Calculated properties

Q: What does PET-MAD-S 1.6 (machine-learned potential) give for potassium hexafluorostannate (K2SnF6) (P-31m)?
A: The cell volume per atom is 17.7 Å^3/atom.

Q: What does vdW-DF3-opt1 give for K2GaH5 (P4/mmm)?
A: The cell volume per atom is 14.7 Å^3/atom.

Task: estimate the MS-PBEl result for RbLiCu2Br4 (I222).
Answer: cell volume per atom 33.6 Å^3/atom

Q: What does PET-OMAD-S (machine-learned potential) give for L12 NbRu3 (+1% uniaxial strain parallel to [001])?
A: The cell volume per atom is 14.3 Å^3/atom.

Q: What does SOGGA give for MnCdCl2 (C2/m)?
A: The cell volume per atom is 23.7 Å^3/atom.

Task: estimate the r2SCAN+D3(BJ) result for boron arsenide (BAs) (R-3m).
Answer: cell volume per atom 13.7 Å^3/atom
Experiment gives BAs (F-43m) a volume of 13.63 Å³/atom (diffraction).

Task: estimate the WC result for AuHg2BSe4 (I-4).
Answer: cell volume per atom 23.6 Å^3/atom

Q: What does PET-MAD-S 1.6 (machine-learned potential) give for platinum(II) sulfide (PtS) (P4_2/m) (-3% uniaxial strain parallel to [110])?
A: The cell volume per atom is 17.0 Å^3/atom.
Measurements on unstrained PtS (P42/mmc) find a volume of 18.36 Å³/atom (diffraction).

Q: What does r2SCAN+D3(BJ) give for WMo2S2Se4 (Cm) (+2.4% uniaxial strain along [010])?
A: The cell volume per atom is 19.9 Å^3/atom.

Q: What does DFT (PBEsol) give for Ba2Sr2Mg4SiGe3 (I4mm)?
A: The cell volume per atom is 26.7 Å^3/atom.

Task: estimate the hybrid DFT (HSE06) result for GaAlB3N5 (R3m) (+1.5% (0001) biaxial strain).
Answer: cell volume per atom 8.0 Å^3/atom

Task: estimate the hybrid DFT (HSE06) result for AgZnVSO3 (P1).
Answer: cell volume per atom 17.7 Å^3/atom

Q: What does PET-MAD-S 1.6 (machine-learned potential) give for In3GaTeSe2S (Pm)?
A: The cell volume per atom is 27.3 Å^3/atom.

Q: What does optB88-vdW give for Pd5AlGe (P4/mmm)?
A: The cell volume per atom is 15.6 Å^3/atom.

Task: estimate the DFT (PBEsol) result for BaAs2Sb (C2/m).
Answer: cell volume per atom 29.3 Å^3/atom

Q: What does MACE-MPA-0+D3(BJ) (machine-learned potential) give for Zn5Se2Te3 (R3m)?
A: The cell volume per atom is 26.2 Å^3/atom.